1. Mg₂CdZnTe₄ (magnesium cadmium zinc telluride) (Cm): vdW-DF-cx calculated lowest direct band-gap energy E_dir 1.367 eV
2. C₅₂H₃₂N₆ (P1̄), at 0.5 GPa: HSE06+D3 calculated lowest direct band-gap energy E_dir 2.388 eV
3. orthorhombic Bi₂Se₃ (Pnma), -0.75% biaxial strain parallel to (001): evGW0@r²SCAN calculated lowest direct band-gap energy E_dir 1.489 eV; vs expt.: unstrained Bi2Se3 (quintuple-layer structure, R-3m): band gap = 0.3 eV (ARPES)
4. Ca3V2O8 (C2/m), -1.5% uniaxial strain along [010]: GW (G0W0@r²SCAN) calculated lowest direct band-gap energy E_dir 6.008 eV; vs expt.: unstrained Ca3V2O8 (R3c): band gap = 3.55 eV (powder, UV-vis diffuse reflectance)